We ran WC on SrNiPdSi (No. 186) and found that its D(E) averaged from about 0.2 eV below to about 0.2 eV above EF is 0.549 states/eV per atom and its total-energy difference E − E_R3m is -1.82 meV/atom. We ran PBEsol+SOC on Pb2MnNSb (No. 123) (lattice fixed to that of Pb2CaNSb) and found that its D(E) averaged from about 0.2 eV below to about 0.2 eV above EF is 0.430 states/eV per atom, its maximum site-projected spin moment is 4.245 μB and its maximum absolute site-resolved orbital moment m_orb is 0.027 μB. We ran GGA-PBEsol on Sc3Al (No. 221) (lattice fixed to that of Sc3Sn) and found that its D(E) averaged from about 0.2 eV below to about 0.2 eV above EF is 1.485 states/eV per atom, its mean Fermi speed is 2.194 10⁵ m/s, its VRH shear modulus G is 40.46 GPa, its Young's modulus E in the Hill approximation is 98.23 GPa, its C11 is 98.26 GPa and its C12 is 36.71 GPa. We ran GGA-PBEsol on ε-TaN (No. 189) (strained +2.4% in shear between [1-100] and [11-20]) and found that its D(E) averaged from about 0.2 eV below to about 0.2 eV above EF is 0.101 states/eV per atom, its E_strain is 3.339 meV/atom and its tangential stress is 3.955 GPa. We ran MS0 on Ge2SiC (No. 166) (at 0.5 gigapascals) and found that its D(E) averaged from about 0.2 eV below to about 0.2 eV above EF is 0.158 states/eV per atom. When Hf2ScN (P63/mmc) is calculated with r²SCAN, the D(E) averaged from about 0.2 eV below to about 0.2 eV above EF is 0.832 states/eV per atom. We ran LDA on PbGeSi3 (No. 12) and found that its D(E) averaged from about 0.2 eV below to about 0.2 eV above EF is 0.054 states/eV per atom. We ran r²SCAN on Eu2InBi5 (I4/mmm) (remark: not the ground state) and found that its D(E) averaged from about 0.2 eV below to about 0.2 eV above EF is 0.679 states/eV per atom, its spin polarization near the Fermi level is 23.00 %, its VRH shear modulus G is 12.41 GPa, its Young's modulus E in the Hill approximation is 34.16 GPa, its C11 is 68.56 GPa and its C12 is 30.12 GPa. We ran WC on AlB2-type CrB2 (No. 191) and found that its D(E) averaged from about 0.2 eV below to about 0.2 eV above EF is 0.865 states/eV per atom, its mean Fermi speed is 2.614 10⁵ m/s, its spin polarization near the Fermi level is 54.37 % and its maximum site-projected spin moment is 0.977 μB. Experimentally, CrB2 (P6/mmm) has an ordered moment of 0.5 μB (hexagonal C32 (AlB2-type), single crystal, for Cr, neutron scattering). We ran r²SCAN on RhPt5Ni4 (P4/mmm) (remark: doubtful) and found that its D(E) averaged from about 0.2 eV below to about 0.2 eV above EF is 1.067 states/eV per atom. We ran r²SCAN on gamma''-NbNi3 (No. 139) (-2% uniaxial strain parallel to [001]) and found that its D(E) averaged from about 0.2 eV below to about 0.2 eV above EF is 0.401 states/eV per atom, its mean Fermi speed is 4.218 10⁵ m/s, its E_strain is 3.321 meV/atom and its uniaxial stress σ (positive in tension) is -4.113 GPa. We ran r2SCAN+D3(BJ) on NbSe2 (Fmm2) and found that its D(E) averaged from about 0.2 eV below to about 0.2 eV above EF is 0.910 states/eV per atom and its mean Fermi speed is 2.371 10⁵ m/s.